* tetragonal Rh-Pd-Pt compound RhPd3Pt4 in I4/mmm: r²SCAN local magnetic moment on Rh 0.86 μ_B, local magnetic moment on Pt 0.30 μ_B
* Tl3U2PuSe6 in C2/m: r2SCAN+rVV10 local magnetic moment on U 2.56 μ_B, local magnetic moment on Pu 4.98 μ_B
* rhombohedral Ti-Co compound Ti4Co3 in R-3: r²SCAN local magnetic moment on Co 1.38 μ_B
* tetragonal scandium niobium cobalt silicide Sc2NbCo5Si2 in P4/mbm: r²SCAN local magnetic moment on Sc -0.17 μ_B, local magnetic moment on Nb -0.19 μ_B
* rhombohedral Eu2IP in R-3m: r2SCAN+rVV10 local magnetic moment on Eu 6.80 μ_B, local magnetic moment on P -0.12 μ_B
* inverse perovskite Ca3NSn: r²SCAN local magnetic moment on Sn 0.20 μ_B
* tetragonal rubidium copper protactinium sulfide RbCuPa2S5 in I4/mcm: r²SCAN local magnetic moment on Pa 0.81 μ_B
* monoclinic ytterbium copper tungsten oxide Yb2CuWO6 in C2/m: r2SCAN+U local magnetic moment on Yb 0.48 μ_B, local magnetic moment on Cu 0.08 μ_B, local magnetic moment on W -0.03 μ_B
* rhombohedral uranium plutonium oxide U4PuO10 in R-3m: r2SCAN+U local magnetic moment on Pu 4.01 μ_B
* orthorhombic barium plutonium americium oxide Ba2PuAmO6 in Immm: r2SCAN+U local magnetic moment on Pu 3.49 μ_B, local magnetic moment on Am 4.59 μ_B
* monoclinic LiP2Se6V in C2: r2SCAN+rVV10 local magnetic moment on V 1.80 μ_B
* Na2PbUCl8 in P2/m: r2SCAN+U local magnetic moment on U 1.87 μ_B
* monoclinic lithium cadmium plutonium chloride Li2CdPuCl8 in P2/m: r2SCAN+rVV10 local magnetic moment on Pu 3.86 μ_B
* tetragonal cerium titanium germanide CeTiGe in I4/mmm: r²SCAN local magnetic moment on Ce 1.16 μ_B, local magnetic moment on Ti 1.08 μ_B, local magnetic moment on Ge -0.10 μ_B
* monoclinic EuK3P2S8 in P21: r2SCAN+rVV10 local magnetic moment on Eu 6.43 μ_B
* monoclinic sodium uranium neptunium nitride Na3UNp2N6 in C2/m: r²SCAN local magnetic moment on U 0.20 μ_B, local magnetic moment on Np 2.26 μ_B
* tetragonal calcium palladium oxide CaPd2O4 in I41/a: r²SCAN local magnetic moment on Pd 0.30 μ_B, local magnetic moment on O 0.16 μ_B
* monoclinic rubidium tantalum fluoride Rb3TaF7 in Cm: r²SCAN local magnetic moment on Ta 0.41 μ_B
* tetragonal lithium calcium plutonium fluoride Li2CaPuF8 in I-4: r²SCAN local magnetic moment on Pu 3.56 μ_B
* monoclinic cesium strontium plutonium oxide Cs2Sr2PuO6 in C2/m: r2SCAN+U local magnetic moment on Pu 2.19 μ_B
* cubic cesium silver cerium iodide Cs2AgCeI6 in Fm-3m: r2SCAN+U local magnetic moment on Ce 1.03 μ_B
* tetragonal Ti-Fe-Ni compound Ti2FeNi9 in P4/mmm: r²SCAN local magnetic moment on Ti -0.05 μ_B, local magnetic moment on Fe 3.30 μ_B
* orthorhombic cerium actinium copper sulfide CeAc2CuS5 in Cmc21: r²SCAN local magnetic moment on Ce 0.96 μ_B
* Sr4As in Pm-3m: r2SCAN+rVV10 local magnetic moment on As 0.05 μ_B
* Eu(NH3)2(BH4)2 in Pbcn: r2SCAN+rVV10 local magnetic moment on Eu 6.74 μ_B
* orthorhombic Cr-Co-Ir compound CrCo2Ir in Ama2: r²SCAN local magnetic moment on Cr -2.67 μ_B, local magnetic moment on Ir 0.48 μ_B
* cubic Y-Co-Ga compound Y3Co6Ga2 in Im-3m: r²SCAN local magnetic moment on Y -0.13 μ_B, local magnetic moment on Co 1.50 μ_B, local magnetic moment on Ga -0.04 μ_B
* monoclinic AgPuRbSe2Te in P21/m: r2SCAN+rVV10 local magnetic moment on Te -0.08 μ_B
* cubic Sr-Mg-Ni compound SrMgNi4 in F-43m: r²SCAN local magnetic moment on Ni 0.42 μ_B
* Ag3MnBr7 in Cm: r2SCAN+U+rVV10 local magnetic moment on Mn 4.41 μ_B
* lacunar spinel GaS8V4 in F-43m: r²SCAN local magnetic moment on V 1.15 μ_B [experiment: GaS8V4 (R3m): ordered moment = 0.3 μB (for V, the larger of two sites' moments, at 1.5 K, by neutron diffraction, on a powder)]
* tetragonal Ta-Nb-Fe compound Ta2NbFe3 in P4/mmm: r²SCAN local magnetic moment on Ta -0.34 μ_B, local magnetic moment on Nb -0.35 μ_B